DFT results

## pyrochlore yttrium dititanate
rVV10 results
volume: 12.0 Å³/atom
experiment: volume = 11.70 Å³/atom (293 K, diffraction)

## CsB3O5 (cesium triborate) (P212121)
LAK results
lattice constant a: 6.181 Å
lattice constant b: 8.518 Å
lattice constant c: 9.271 Å
experiment: a = 6.18, b = 8.48, c = 9.17 Å (diffraction, on the paper's own axes)

## rutile tin dioxide
PET-MAD (a learned potential that was trained on r2SCAN), at its own relaxed structure and not DFT's results
volume: 12.1 Å³/atom
experiment: volume = 11.91 Å³/atom (diffraction)

## geikielite (MgTiO3) (R-3)
optB88-vdW results
elastic constant C33: 265 GPa
elastic constant C44: 79.8 GPa
elastic constant C66: 94.2 GPa

## CdCl2-type NiCl2 (R-3m)
BLYP results
remark: it relaxed far from the starting structure
electronic permittivity: 2.92

## aluminate sodalite Ca4Al6WO16 (I-43m)
HSEsol results
calculated least direct gap: 5.53 eV

## CsBi4Te6 (C2/m)
r2SCAN+D3 results
volume: 37.1 Å³/atom
experiment: volume = 36.49 Å³/atom (293 K, diffraction)

## Gd3Ga5O12 (gadolinium gallium garnet) (Ia-3d)
r2SCAN+rVV10 results
isotropic shear modulus: 87.2 GPa
isotropic Young's modulus: 225 GPa
isotropic Poisson's ratio: 0.290
elastic constant C11: 291 GPa
elastic constant C12: 122 GPa
elastic constant C13: 122 GPa
experiment: shear modulus = 88 GPa (garnet, single crystal, average from measured elastic constants, Brillouin scattering), Young's modulus = 226.2 GPa (garnet, 298 K, Hill average of single-crystal stiffnesses), Poisson's ratio = 0.281 (garnet, 298 K, Hill average of single-crystal stiffnesses), C11 = 287.03 GPa (garnet, single crystal, 293 K), C12 = 114.9 GPa (ultrasonic velocities)